Calculated properties

Crystal & Space group & Theory & Cell volume per atom [Å³/atom] & measured \\
\hline
BaIr2In3 & P6/mmm & r2SCAN+rVV10 & 23.2 & - \\
orthorhombic Mo3CoB3 & Cmcm, No. 63 & r2SCAN & 10.2 & - \\
LaAg2Si2 & I4/mmm & r2SCAN & 19.8 & volume 19.63 Å³/atom (diffraction) \\
spinel Cu2GeO4 & I41/amd & r2SCAN+U & 10.6 & - \\
AlTiTaO6 & P42nm & r2SCAN & 10.3 & - \\
rhombohedral Ti3C2H & R3m, No. 160 & r2SCAN & 10.2 & - \\
tetragonal Mn3FeCo4 & P4/mmm, No. 123 & r2SCAN & 11.5 & - \\
ScPS4 & I-4 & r2SCAN+rVV10 & 23.1 & - \\
tetragonal CaPbTe2 & P4/nmm, No. 129 & r2SCAN+rVV10 & 33.2 & - \\
cubic MgTaOs2 & Fm-3m, No. 225 & r2SCAN & 15.3 & - \\
triclinic BiV2O6 & P-1, No. 2 & r2SCAN+U & 12.5 & - \\
triclinic AgMnAs2O7 & P1, No. 1 & HSE06 & 12.7 & - \\